First-principles data

Compound; Symmetry; System; Method; Remark; Result; experiment
SiC: 4H-SiC with 1 B, 2 C and 1 N added, and 1 Si removed, in charge state +1, structure 069fa0; -; -; r2SCAN; -; energy relative to the starting structure -3.82 eV; -
Cu6Ga4S9; Cm; -; LDA; -; formation enthalpy -0.5 eV/atom; -
gamma-Nb4N3(100) slab; I4/mmm; -; r2SCAN; -; electron work function 3.1 eV; -
GaAs, doped with 10^19.3 cm⁻³ Zn, grown at 720 °C with anion share 0.45 and 10^−1 bar of hydrogen, annealed at 550 °C; -; -; our DFT code (r²SCAN); an upper limit; log₁₀ of the charge carried by compensating defects in e per cm³ 12; -
Ba3Sm4O9; R3; -; r2SCAN; -; volume 18 Å³ per atom; -
gallium-doped SnS with a dopant concentration of 10^15.8 cm⁻³, annealed at 275 °C after growth at 400 °C, an anion share of 1 and a hydrogen partial pressure of 10^−2.5 bar; -; -; VASP (PBEsol); hydrogen from H2 or its compound with the anion, whichever gives it the lower chemical potential; "log10 p (cm^-3) 19.38; acceptor ionization energy 0.00138 eV; log10 of the solid solubility limit in atoms/cm³ 15.11; supersaturation expressed as a chemical potential difference 0.0922 eV"; -
NbSiAs; P4/nmm; -; r2SCAN; -; volume 16 Å³ per atom; volume 16.04 Å³/atom (diffraction)
KInCl2; Cmcm; -; r²SCAN+rVV10; -; "crystallographic density Dx 3.18 g/cm^3; decomposition energy (negative if stable) 62 meV per atom; crystal binding energy relative to isolated atoms 3.17 eV/atom"; -
SiH2I(CH3) system; -; -; r²SCAN-D4; -; "molar lattice energy 42.5 kJ/mol; mole volume 73.9 cm³/mol"; -
Eu2SF2; P-3m1; -; r2SCAN; -; formation enthalpy -3.4 eV/atom; -
Ge2TeSeS2(10-1) slab; P1; -; r²SCAN+rVV10; -; surface energy per unit area 0.5 J/m²; -
threefold vacancy beside Si in polar HfO2 at Δμ(O) = −2 eV; -; -; VASP (PBEsol, Makov-Payne); -; "trap depth of the first electron 1.32 eV; E_relax for the first trapped electron 1.33 eV; vertical excitation energy of the first trapped electron to the conduction band edge 2.65 eV; U (correlation energy) -0.492 eV; binding energy 1.06 eV"; -
Li3N; P63/m; -; r2SCAN; -; total magnetic moment per atom 0.0 μ_B/atom; -
SrMg2Bi2; P-3m1; -; r²SCAN+rVV10; -; total magnetic moment per atom 0.0 μ_B/atom; -
PdHf2S6; P-3m1; -; r2SCAN; -; total magnetic moment per atom 0.0 μ_B/atom; -
KSiHSe; C2/m; -; r2SCAN; -; formation enthalpy -0.7 eV/atom; -
spinel ZnCo2O4; -; -; r²SCAN+U; -; volume 9 Å³ per atom; -
BPS4; I222; beryllium at the boron position (Be_{B}); r²SCAN+rVV10, against HSE06's band edges; -; "ionisation energy of the defect's deepest level with respect to the closer band edge 1.01 eV; dopant acceptor level above the VBM 1.01 eV"; -
Pd on Pd(100) at +2% strain, at 350 K and 0.02 ML/s; -; -; PBE hop and exchange barriers with kinetic Monte Carlo; -; atoms exchanged into the seed 0.0 %; -
ReBe2; Fd-3m; -; PBE; -; total magnetic moment per atom 0.0 μ_B/atom; -
InP containing 10^16.72 Zn atoms/cm³, grown at 1000 °C and anion richness 0.48 (0 = anion-poor, 1 = anion-rich); -; -; VASP (PBEsol with hybrid band edges); -; "log10 p (cm^-3) 16.70; acceptor ionization energy 0.0341 eV; supersaturation expressed as a chemical potential difference -1.03 eV"; -
ZrCuSiP(112) slab; P4/nmm; -; r2SCAN; on (112), with the saddle 0.31 eV below the gas; r2SCAN E_act for surface dissociation of NH3 (gas-phase initial state) 0.00 eV; -
MoIrPd; P2/m; -; r2SCAN; -; "crystallographic density Dx 14.76 g/cm^3; decomposition energy (negative if stable) 29 meV per atom; crystal binding energy relative to isolated atoms 5.84 eV/atom; DOS(EF) 0.75 per eV per atom"; -
Ba3Gd2Y2O9; R3; -; r2SCAN; -; "maximum magnetic moment on an individual atom 6.83 Bohr magnetons; Js 0.00 T; energy by which FM order is favored over the best competing order -4 meV per magnetic atom"; -